Ba2SnS3F2 (Pnma): theory against experiment

Volume. Calculations give 24.04 Å³/atom with r2SCAN. Experiment gives 23.65 Å³/atom (diffraction).